First-principles data

- Ba2Zn4AlGaGe2 (space group Amm2, no. 38): GGA-PBEsol average volume per atom 21.1 A^3/atom
- SiGe (space group P-6m2, no. 187): GFN1-xTB (tight binding) average volume per atom 23.2 A^3/atom
- ZrTiMoPd (space group F-43m): GGA-PBEsol average volume per atom 16.4 A^3/atom
- CaGe2O5 (space group P-1), +1% biaxial strain in the (100) plane: PET-OMat-S (machine-learned potential) average volume per atom 12.0 A^3/atom [observed: unstrained CaGe2O5 (P-1): volume 11.35 Å³/atom (diffraction)]
- defect chalcopyrite CdIn2Te4 (space group I-4, no. 82): PET-MAD-S 1.6 (machine-learned potential) average volume per atom 36.2 A^3/atom [observed: volume 34.10 Å³/atom (diffraction)]
- Cu2Sn3 (space group P-3m1): r2SCAN-L average volume per atom 21.6 A^3/atom
- Ga2Al3P5 (space group Imm2, no. 44): GFN1-xTB (tight binding) average volume per atom 21.8 A^3/atom
- 2H-GaP: PET-OMAD-S (machine-learned potential) average volume per atom 20.1 A^3/atom [observed: GaP (F-43m): volume 20.24 Å³/atom (diffraction)]
- CsCl-type YIn: r²SCAN average volume per atom 26.5 A^3/atom [observed: volume 27.65 Å³/atom (diffraction)]
- GaAlAsSb (space group Pmm2, no. 25): PET-OMat-S (machine-learned potential) average volume per atom 26.8 A^3/atom
- LuInN2 (space group I41/amd, no. 141): r²SCAN average volume per atom 13.1 A^3/atom
- β-Ga2O3, (001) in-plane biaxial strain of +2%: r²SCAN average volume per atom 10.8 A^3/atom [observed: unstrained Ga2O3 (C2/m): volume 10.44 Å³/atom (273 K, diffraction)]
- Ca2SnO4 (space group Pbam), -3% biaxial strain in the (001) plane: HISS average volume per atom 12.3 A^3/atom [observed: unstrained Ca2SnO4 (Pbam): volume 13.02 Å³/atom (diffraction)]
- LuSi2NbO8 (space group I-4m2, no. 119): TM average volume per atom 11.0 A^3/atom
- Rb2CaMgAs2 (space group P-4m2, no. 115): PET-OMat-S (machine-learned potential) average volume per atom 32.5 A^3/atom
- Sc2Au2CuAg (space group I4/mmm): GGA-PBEsol average volume per atom 17.1 A^3/atom
- KRbNaInF6 (space group F-43m, no. 216): HSE06 average volume per atom 16.4 A^3/atom
- BaSr2CaTe4 (space group P2/m, no. 10): MACE-MPA-0 (machine-learned potential) average volume per atom 38.3 A^3/atom
- V4W (space group R-3m, no. 166), pressure: 12 GPa: BEEF-vdW average volume per atom 13.3 A^3/atom
- Sc2MoB6 (space group P6/mmm, no. 191): r²SCAN average volume per atom 9.3 A^3/atom
- Mg2CuInSe4 (space group Cm, no. 8): SG4 average volume per atom 25.0 A^3/atom
- SnSi2 (space group P3m1, no. 156): GFN1-xTB (tight binding) average volume per atom 25.2 A^3/atom
- Sr2GeSe4 (space group P21/m): GGA-PBEsol average volume per atom 27.5 A^3/atom [observed: Sr2GeSe4 (Ama2): volume 28.70 Å³/atom (diffraction)]
- Mg2LaZn2 (space group I4/mmm, no. 139), (110) in-plane biaxial strain of -1%: vdW-DF2 average volume per atom 23.5 A^3/atom